{"formula": "In3S4", "sg": "C2/m", "xc": "HSE12s", "volume [Å³/atom]": 23.0, "experiment": "In3S4 (Fd-3m): volume 22.02 Å³/atom (diffraction)"}
{"formula": "La3LuPt4Sn2", "sg": "Amm2, #38", "xc": "GGA-PBEsol", "volume [Å³/atom]": 23.0}
{"formula": "Nb2Se3", "sg": "P21/m, #11", "xc": "HISS", "volume [Å³/atom]": 20.1, "experiment": "volume 20.02 Å³/atom (diffraction)"}
{"formula": "AsInMgSn", "sg": "P4mm, #99", "xc": "TM", "volume [Å³/atom]": 22.7}
{"formula": "Au3La2Sn6", "sg": "I4mm, #107", "xc": "GGA-PBEsol", "volume [Å³/atom]": 25.1}
{"formula": "Al2Ir", "sg": "Fm-3m, #225", "case": "+1% [111] uniaxial strain", "xc": "DFT-LDA", "volume [Å³/atom]": 16.4}
{"formula": "NiPbBr6", "sg": "R-3", "xc": "GGA-PBEsol", "volume [Å³/atom]": 27.2}
{"formula": "Cd2Sn2Sr3", "sg": "Immm, #71", "xc": "GGA-PBEsol", "volume [Å³/atom]": 32.0}
{"formula": "Pb5GeO8", "sg": "P-1", "case": "+2% biaxial strain in the (001) plane", "xc": "rev-vdW-DF2", "volume [Å³/atom]": 16.6}
{"formula": "Cr2FeGaN", "sg": "P4/mmm, #123", "case": "biaxially strained by +2.4% in the (001) plane", "xc": "MACE-MPA-0 (machine-learned potential)", "volume [Å³/atom]": 11.3}
{"formula": "Mo5Nb2", "sg": "C2/m, #12", "xc": "r²SCAN", "volume [Å³/atom]": 16.2}
{"formula": "IrO4Ru", "sg": "Pmn21, #31", "case": "biaxially strained by -1.2% in the (001) plane", "xc": "DFT-LDA", "volume [Å³/atom]": 10.1}
{"formula": "NiAs-type STi", "case": "under an applied pressure of 3 GPa", "xc": "GGA-PBEsol", "volume [Å³/atom]": 14.0, "experiment": "STi (P63/mmc) at ambient pressure: volume 15.18 Å³/atom (diffraction)"}
{"formula": "Li9NTe3", "sg": "Pm-3m, #221", "xc": "DFT-LDA", "volume [Å³/atom]": 16.1}
{"formula": "CMo2NTi2", "sg": "Imm2, #44", "case": "biaxially strained by -3% in the (100) plane", "xc": "optB88-vdW", "volume [Å³/atom]": 12.3}
{"formula": "PtSe6SnZr", "sg": "P312, #149", "xc": "r2SCAN+rVV10", "volume [Å³/atom]": 25.5}
{"formula": "GaPd6Te", "sg": "P4/mmm, #123", "xc": "optB88-vdW", "volume [Å³/atom]": 16.4}
{"formula": "AsNiZn", "sg": "F-43m, #216", "xc": "GGA-PBEsol", "volume [Å³/atom]": 14.6}
{"formula": "MnPd11", "sg": "Immm, #71", "case": "AFM, alternating (001) planes", "xc": "GGA-PBEsol", "volume [Å³/atom]": 14.5}
{"formula": "SiTa2", "sg": "I4/mmm, #139", "xc": "vdW-DF", "volume [Å³/atom]": 17.1}
{"formula": "NiGe", "sg": "C2/m", "xc": "r2SCAN+rVV10", "volume [Å³/atom]": 13.1, "experiment": "NiGe (Pnma): volume 13.40 Å³/atom (diffraction)"}
{"formula": "Li3PO4", "sg": "Pnma", "case": "+2% biaxial strain in the (010) plane", "xc": "PET-OMAD-S (machine-learned potential)", "volume [Å³/atom]": 10.1, "experiment": "unstrained Li3PO4 (Pnma): volume 9.89 Å³/atom (diffraction)"}
{"formula": "C26H10N4Se4", "sg": "P-1, #2", "xc": "r2SCAN+D3(BJ)", "volume [Å³/atom]": 12.2}
{"formula": "PbSe3Sn2", "sg": "Immm, #71", "case": "biaxially strained by +1.5% in the (001) plane", "xc": "GGA-PBEsol", "volume [Å³/atom]": 27.5}